DFT results

MACE-MPA-0 (machine-learned potential) gives Na2SrV4O12 in No. 125 (+1.5% [110] uniaxial strain) a strain-induced change in total energy of 0.608 meV/atom and a uniaxial stress (tension positive) of 0.836 GPa.
GGA-PBE gives InGaSb2 in P3m1 a volume per atom of 33.2 Å³ per atom.
r²SCAN predicts that Pb3Sn2S7 in I4/mmm has a calculated band gap of 0.00 eV.
GGA-PBEsol predicts that Bi4AsO4I in No. 12 has a crystal density of 9.374 g cm⁻³, a mean nearest-neighbour (NN) spacing of 2.446 Å, a unit-cell edge length a of 12.87 Å, a lattice constant b of 3.897 Å, a c-axis length of 8.097 Å and a lattice angle β of the conventional cell of 106.0 degrees.
HSE06@PBE gives cubic perovskite yttrium monoaluminate in No. 221 a calculated lowest direct band-gap energy E_dir of 5.376 eV.
optB86b-vdW gives MoPdSi2 in P21 (remark: doubtful: it includes the strain energy of another functional's geometry) an enthalpy of formation of -0.38 eV/atom.
MACE-MPA-0 (machine-learned potential) gives Mn2Cu3 in No. 12 (+2% biaxial strain parallel to (001)) a volume per atom of 13.0 Å³ per atom.
r²SCAN gives ordered Ti0.5Zr0.5N in No. 187 a volume per atom of 10.8 Å³ per atom.
Stillinger-Weber (force field) gives ordered HgSe0.2Te0.8 in No. 82 (remark: without LO-TO splitting) a maximum zone-center phonon frequency (no LO-TO splitting) of 200 cm⁻¹.
GGA-PBEsol gives CuAu-ordered GaP0.5As0.5 (-3% biaxial strain parallel to (001)) a strain perpendicular to the (001) plane of 2.625 %.
PET-OMAD-S (machine-learned potential) gives Nb5Sn3 in No. 140 a C44 of 71.73 GPa, a Hill-averaged Poisson ratio of 0.281, an isotropic aggregate V_P of 5.429 km/s, a polycrystalline shear wave velocity of 2.998 km/s and a Debye temperature (elastic) of 372.6 K.
HSE predicts that TiSiO4 in F-43m has a calculated band gap of 5.52 eV.
LDA (VWN) predicts that ordered Hf0.75Zr0.25S2 in No. 12 has a calculated lowest direct band-gap energy E_dir of 0.712 eV.
GGA-PBEsol predicts that wurtzite gallium monophosphide in No. 186 (+1% [11-20] uniaxial strain) has a strain-induced change in total energy of 0.787 meV/atom and a uniaxial stress (tension positive) of 1.374 GPa.
MACE-MPA-0+D3(BJ) (machine-learned potential) gives scandium orthotantalate in No. 65 a compression modulus of 198 GPa.
r²SCAN predicts that Pt3PdGeSi3 in Pm (+1.6% biaxial strain in the (001) plane) has an average DOS within approximately ±0.2 eV of the Fermi level of 0.229 states/eV per atom, a strain-induced change in total energy of 5.907 meV/atom and a mean in-plane stress (negative in compression) of 3.860 GPa.
GGA-PBE predicts that Sr2AgAuBi2 in P-6m2 has an enthalpy of formation of -0.69 eV/atom.
PET-MAD-S 1.6 (machine-learned potential) predicts that Cu3Au-type PdCu3 (optimized from Pm-3m input geometry) has a volume per atom of 12.4 Å³ per atom. Experiment gives it a volume of 12.56 Å³/atom (diffraction).
SevenNet-0 (machine-learned potential) gives Si3Sb4 in No. 176 a volume per atom of 32.1 Å³ per atom.
PET-OMAD-S (machine-learned potential) gives Ga2ScB3P6 in No. 156 a volume per atom of 15.8 Å³ per atom.
EAM (force field) predicts that Fe5Ni2 in No. 12 (-1.2% biaxial strain parallel to (001)) has a volume per atom of 10.8 Å³ per atom.
rigid-ion Morse (force field) gives TiO2 in P3221 a C44 of 11.67 GPa, a Hill-averaged Poisson ratio of 0.407, an isotropic aggregate V_P of 7.031 km/s, a polycrystalline shear wave velocity of 2.780 km/s and a Debye temperature (elastic) of 350.3 K. As measured, TiO2 (phase not stated) has a Poisson's ratio of 0.28 (polycrystal, 298 K) and a Debye temperature of 760 K (limit as T approaches 0 K). As measured, TiO2 (rutile, P42/mnm) has a longitudinal speed of sound of 9.15 km/s (polycrystal) and a transverse speed of sound of 5.14 km/s (polycrystal).
GGA-PBE predicts that LuIn2AlO6 in No. 146 has a calculated lowest direct band-gap energy E_dir of 2.633 eV.
GGA-PBE gives a 2D slab of TeMoO6 (remark: doubtful) a VBM depth below vacuum of 7.94 eV.